DFT (r2SCAN) gives La3ZnO (space group Pm-3m) a formation enthalpy of -1.37 eV/atom.
hybrid DFT (HSE06) gives LiO2Cl (space group Cmcm) (remark: doubtful: it relaxed to a cell whose proportions differ from the given one's by over 8%) a theoretical smallest valence-to-conduction band gap at the same k-point of 5.274 eV.
optB88-vdW predicts that 1T-titanium(IV) telluride (space group P-3m1) has a density of states N(E) averaged over approximately E_F ± 0.2 eV of 0.501 states/eV per atom and an average v_F of 3.561 10⁵ m/s.
Experiment gives SnSe (Fm-3m) a volume of 27.27 Å³/atom (diffraction). r2SCAN+rVV10 gives orthorhombic stannous selenide (space group Pnma) an atomic volume of 27.4 Å³/atom.